DFT results

C₁₁H₆ClO₃P (No. 2) by rVV10 -> cell volume per atom 11.1 Å³ per atom; vs measured: volume 11.48 Å³/atom (143 K, diffraction)
K₃AsP₂ (No. 15) by DFT (PBEsol) (remark: without LO-TO splitting) -> highest phonon wavenumber at q = 0 (without LO–TO splitting) 400 cm⁻¹
Au4In2Sn (R-3m) by DFT (PBEsol) -> cell volume per atom 20.9 Å³ per atom
Ge₃SnSe₂Te₂ (No. 123) by hybrid DFT (HSE06) -> computed band gap 0.00 eV
LaPb2 (Cmmm) by hybrid DFT (HSE06) -> computed band gap 0.00 eV
Mo3Al4 (I4/mmm) by DFT (PBEsol) -> electronic density of states near the Fermi level (within about 0.2 eV) 0.681 states/eV per atom
SrMgAuSi₂ (No. 119) by MACE-MPA-0 (machine-learned potential) -> lowest ω_opt(Γ) (< 0 if imaginary) 70.47 cm⁻¹
Ruddlesden-Popper Ba2ZrO4 (I4/mmm), +3% uniaxial strain along [001] by HSEsol -> computed band gap 4.68 eV
Ru₅Mo₃ (No. 123) by HSEsol (remark: doubtful: the cell is unstable against strain in DFT) -> elastic tensor component C11 371.7 GPa, elastic tensor component C12 378.8 GPa, elastic tensor component C13 220.6 GPa, elastic tensor component C33 404.7 GPa, elastic tensor component C44 133.4 GPa
beta-quartz-type aluminum phosphate by DD-RSH-CAM -> computed lowest direct bandgap 10.80 eV
MgHg₂Zn₃Se₆ (No. 8) by HSE06@PBE -> computed band gap 1.26 eV
TiTaCo₃Ag (No. 160) by DFT (PBEsol) -> ΔEf 0.05 eV per atom